DFT results

| formula | symmetry | case | functional | remark | result | experiment |
|---|---|---|---|---|---|---|
| orthorhombic AlPd₂NiSi₂ | Pnma, No. 62 | - | r2SCAN meta-GGA | - | theoretical band-gap energy 0.00 eV | - |
| trigonal Nb₂SnPbS₄ | P3̄m1, No. 164 | - | r2SCAN+rVV10 | - | cell volume per atom 21.4 Å3/atom | - |
| monoclinic InRbTe₂ | C2/c, No. 15 | (001) face | r2SCAN+rVV10 | - | ionization potential (IP) 4.98 eV | - |
| tetragonal SnNi₂Y₅ | I4/mcm, No. 140 | H interstitial | r2SCAN meta-GGA | in a cell of 16 atoms | single-atom hydrogen binding energy in the host 1.18 eV; partial atomic volume of a single added H atom -0.5 Å^3 | - |
| monoclinic Sc₄Se₃SCl₄ | P2/c, No. 13 | - | r2SCAN+D4 | - | magnetic moment per atom 0.00 Bohr magnetons per atom | - |
| rhombohedral Hf₄KN₅ | R3̄m, No. 166 | - | GGA-PBEsol | - | magnetic moment per atom 0.00 Bohr magnetons per atom | - |
| trigonal Zn₄YKP₄ | P3̄m1, No. 164 | - | r2SCAN+rVV10 | - | theoretical band-gap energy 0.43 eV | - |
| tetragonal Be₃Co₂Si | P4mm, No. 99 | (110) face | r2SCAN meta-GGA | - | γ_surf 2.00 J/m^2 | - |
| tetragonal HfAgYSe₄ | P4₁22, No. 91 | (110) face, slab: large | the study of adsorption in HSE06 (starting from r2SCAN's structures) | - | ΔE_ads(CO) at the HSE06 level -0.61 eV | - |
| orthorhombic caesium molybdate | - | - | r2SCAN meta-GGA | - | cell volume per atom 23.2 Å3/atom | volume = 23.15 Å³/atom (diffraction) |
| hexagonal ScBr₂ | P6₃/mmc, No. 194 | - | r2SCAN+D4 | - | bulk elastic modulus 24 GPa | - |
| ZrNiGa23Al8Sb32 | Cm | - | r2SCAN+rVV10 | - | magnetic moment per atom 0.00 Bohr magnetons per atom | - |
| CaTi2O5 | Pmmn | - | r2SCAN meta-GGA | - | magnetic moment per atom 0.00 Bohr magnetons per atom | - |
| LiNbO3-type PbZnO3 | R3c | - | HSE06 hybrid DFT | - | magnetic moment per atom 0.00 Bohr magnetons per atom | - |
| cubic AlGa₃Co₈Ta₄ | Pm3̄m, No. 221 | - | r2SCAN meta-GGA | - | largest site-resolved magnetic moment 1.16 μ_B; magnetic polarization J 0.45 T; Fermi-level spin polarization magnitude 100 %; energetic preference for ferromagnetism over the lowest-lying alternative ordering 131 meV per magnetic atom | - |
| rhombohedral RaBa₂₃Bi₁₅O₆₄N | R3m, No. 160 | - | r2SCAN meta-GGA | - | cell volume per atom 18.4 Å3/atom | - |
| tetragonal Al₂AcLa₂N₃ | I4/mmm, No. 139 | - | r2SCAN meta-GGA | - | modulus of elasticity in shear 35 GPa; E 95 GPa | - |
| AgBi16Zr15O56 | P1 | - | r2SCAN meta-GGA | - | cell volume per atom 14.9 Å3/atom | - |
| monoclinic Tl₂Ge₅S₆ | P2₁, No. 4 | - | HSE06 hybrid DFT | - | band gap E_g of an isolated single layer at the HSE06 level 0.95 eV | - |
| tetragonal SnCdF₆ | P4₂/n, No. 86 | - | r2SCAN+rVV10 | - | E_ST(h⁺) 1.38 eV; depth of the hole polaron level 3.61 eV | - |
| cubic Ga₃InSb₄ | P4̄3m, No. 215 | - | r2SCAN+rVV10, with faces that a learned potential relaxed and DFT didn't | - | E_f (5 nm NP, from slabs relaxed by MLIP, not DFT) -0.025 eV per atom | - |
| monoclinic Ni₂AgO₄ | P2/m, No. 10 | - | r2SCAN meta-GGA | - | heat of formation -0.85 eV per atom | - |
| tetragonal Ti₃MnO₆ | I4₁/amd, No. 141 | neutral O-site vacancy | r2SCAN meta-GGA | - | vacancy-induced change in total magnetic moment 1.37 μ_B | - |
| Lu4TaC4 | C2/m | - | r2SCAN meta-GGA | - | heat of formation -0.56 eV per atom | - |
| SrCe2O4 | R-3m | - | HSE06 hybrid DFT | - | theoretical band-gap energy 2.62 eV | - |
| BiAlSiO5 | P21/c | - | r2SCAN meta-GGA | - | magnetic moment per atom 0.00 Bohr magnetons per atom | - |
| orthorhombic indium bismuthide (InBi) | Cmcm, No. 63 | - | r2SCAN+rVV10 | - | D_calc 8.80 g cm⁻³; E_compound − E_competing phases 71 meV atom⁻¹; cohesion energy 2.56 eV per atom; total density of states (TDOS) at E_F 0.47 per eV per atom | - |
| monoclinic RuNaRb₂Br₆ | C2/m, No. 12 | - | r2SCAN+rVV10 | - | modulus of elasticity in shear 8 GPa; E 20 GPa | - |
| orthorhombic AlScSe₃ | Pnma, No. 62 | - | r2SCAN+rVV10 | - | magnetic moment per atom 0.00 Bohr magnetons per atom | - |
| orthorhombic GaIn₄Te₅ | Cmcm, No. 63 | (001) face | r2SCAN+rVV10 | - | γ_surf 0.12 J/m^2 | - |
| CuAlF6 | C2/m | - | r2SCAN+rVV10 | - | cell volume per atom 10.9 Å3/atom | - |
| orthorhombic AgCsSiTe₃ | Cmcm, No. 63 | - | r2SCAN+rVV10 | - | heat of formation -0.45 eV per atom | - |